Computed values

Within r2SCAN0, indium(III) bromide (C2/m) is found to have a unit cell dimension a of 6.784 Å, a lattice constant b of 11.738 Å, a c lattice constant of 6.935 Å and a lattice parameter β of 107.82 °. Experimentally, it has a = 6.646, b = 11.641, c = 6.633 Å (diffraction, on the paper's own axes). klockmannite copper(II) selenide was studied in PET-MAD (a learned potential that was trained on r2SCAN), at its own relaxed structure and not DFT's, where its average volume per atom equals 20 Å³/atom. In experiments on CuSe (P63/mmc), the volume is 19.31 Å³/atom (diffraction). rocksalt chromium nitride was studied in B3LYP, where its zone-centre transverse optical phonon frequency equals 365 cm^-1. Within r2SCANh, sodium indate (R-3m) is found to have a formation enthalpy of -1.9 eV atom⁻¹.